First-principles data

Ge3Si11 [R3m] by r2SCAN meta-GGA (remark: without LO-TO splitting) -> highest-frequency Γ mode without LO–TO splitting 504 cm^-1
ordered Sr0.75Ca0.25Ge [Cm] by r2SCAN meta-GGA -> E_f -0.72 eV per atom
ordered Cd0.75Zn0.25O [P-43m] by HSEsol -> computed band-gap energy 1.12 eV; vs experiment: Cd0.75Zn0.25O (alloy, Fm-3m): optical gap 2.8 eV
AlNi6Zr [P4/mmm] by EAM (force field) -> min. optical phonon freq. at Γ (imag. as negative) 113.5 cm^-1
AuLaPd2 [P4/mmm] by vdW-DF3-opt1 -> N(E) within ~0.2 eV of EF 0.245 states/eV per atom, average band velocity magnitude at EF 5.645 10⁵ m/s
Be2SrAs2 [P-3m1] by DFT (PBEsol) (remark: doubtful) -> ε∞ (isotropic average) 10.78, n_avg (long-wavelength limit, mean over directions) 3.283
aluminium thiophosphate (AlPS4) [I-4] by PET-OMat-S (machine-learned potential) -> elastic stiffness constant C44 20.66 GPa, isotropic Poisson ratio (VRH) 0.234, longitudinal sound velocity vl (polycrystalline) 4.192 km/s, speed of sound (shear waves, polycrystal) 2.471 km/s, θD^el 283.9 K
C3Si2Ti [P3m1] by SCAN -> directional harmonic mean hole mass ⟨1/mh*⟩⁻¹ 0.771 m_0
Ga5N2PAs2 [Cm] by r2SCAN meta-GGA -> conduction-band effective mass 0.07 m_0
ordered CdBr1.25Cl0.75 [Pm] by r²SCAN+D3(BJ) -> average distance between Br and its 3 nearest neighbours 2.769 Å, average distance between Cl and its 3 nearest neighbours 2.665 Å
GaIrRhSc [I-4m2] by r²SCAN+SOC -> cell volume per atom 14.9 Å³/atom
ilmenite magnesium titanium trioxide by r2SCAN meta-GGA -> lattice parameter a 5.054 Å, lattice parameter c 13.87 Å, crystal density 3.903 g/cm3, average nearest-neighbor distance ⟨dNN⟩ 1.906 Å, average distance between Mg and its 6 nearest neighbours 2.096 Å; vs experiment: a = 5.054, c = 13.905 Å (geikielite, powder, 298 K, after cooling from 890 C, X-ray diffraction), density 3.896 g/cm³ (geikielite, rhombohedral, X-ray)
CaGa4Mg2 [I4/mmm] by DFT-LDA (remark: doubtful: it includes the strain energy of another functional's geometry) -> E_f -0.28 eV per atom
CrMgO6Sr2 [I4/m] by r2SCAN meta-GGA (remark: doubtful) -> directional harmonic mean hole mass ⟨1/mh*⟩⁻¹ 1.343 m_0
CuInS3Sr [Cmcm] by M05-2X -> computed Eg^dir 4.332 eV
Pb2AlNbO6 [Pmm2] by r²SCAN+rVV10 -> cell volume per atom 12.2 Å³/atom
CrMo2S2Se4 [P3m1], -2% isotropic strain within the (0001) plane by DFT-LDA (remark: not the ground state; doubtful) -> cell volume per atom 18.0 Å³/atom
Nb5Pb [Cmmm] by r2SCAN meta-GGA -> computed band-gap energy 0.00 eV
CrNbO6Sr2 [C2/m], +2% uniaxial deformation along [010] by r2SCAN meta-GGA (remark: not the ground state) -> largest atomic spin magnetic moment 2.484 μB, energy relative to the unstrained structure 3.937 meV atom⁻¹, uniaxial stress (+ tensile, − compressive) 5.143 GPa
GeSiW [Fdd2] by r²SCAN+rVV10 -> N(E) within ~0.2 eV of EF 0.362 states/eV per atom
plumbic oxide (PbO2) [I41/amd], +3% (100) biaxial strain, out-of-plane dimension fixed by MVS -> computed band-gap energy 0.30 eV; vs experiment: unstrained PbO2 (β, P42/mnm): optical gap 1.7 eV
AcBiRb2S4 [P2/m] by LDA+SOC -> computed band-gap energy 1.55 eV
ordered In0.6Al0.4P [I-4m2] by r2SCAN meta-GGA -> min. optical phonon freq. at Γ (imag. as negative) 58.90 cm^-1, ε∞ (isotropic average) 8.593, n_avg (long-wavelength limit, mean over directions) 2.931
scandium orthoniobate (ScNbO4) [C2/c] by HSE06 hybrid DFT -> computed band-gap energy 4.86 eV; vs experiment: ScNbO4 (monoclinic wolframite-type, P2/c): band gap 4.8 eV (powder, UV-vis diffuse reflectance)
Br3Cl3CsGeSc [P1], in the RbScGeBr3Cl3 lattice by LC-ωPBE -> computed band-gap energy 9.04 eV
antiperovskite Ca3OSn [Pm-3m], +1.5% (111) biaxial strain, out-of-plane dimension fixed by rSCAN (remark: doubtful: the gap is so narrow that the bands may be crossed or inverted) -> computed band-gap energy 0.12 eV
TaMo5 [P2/m] by r²SCAN-L -> cell volume per atom 16.1 Å³/atom
O4PbPt [I41md] by SevenNet-l3i5 (machine-learned potential) -> E_f -0.61 eV per atom
InGa3TeSe3 [Cm] by r²SCAN+D3(BJ) -> average distance between Ga and its 4 nearest neighbours 2.507 Å
Ta3Se [Pm-3n] by r2SCAN meta-GGA -> lattice parameter a 5.157 Å, crystal density 15.05 g/cm3, average nearest-neighbor distance ⟨dNN⟩ 2.655 Å, average distance between Se and its 12 nearest neighbours 2.883 Å
AgHgLiSe3SiTe [P1] by HSE06 hybrid DFT -> computed Eg^dir 1.489 eV
RbBaAs [F-43m] by DFT (PBEsol) -> bulk modulus B 23 GPa